Simulation summary

Crystal	Space group	Theory	Estimated Stokes shift of Ce³⁺ [eV]	Estimated width of each of Ce³⁺'s two emission bands at 300 K [meV]
rhombohedral lanthanum aluminum selenide La9Al5Se21	R3, no. 146	an estimate of Ce³⁺'s light (r2SCAN+U ΔSCF and a learned potential's force constants)	0.18	165
orthorhombic calcium hafnium oxide Ca2HfO4	Pbam, no. 55	an estimate of Ce³⁺'s light (PBEsol ΔSCF and a learned potential's force constants)	0.27	224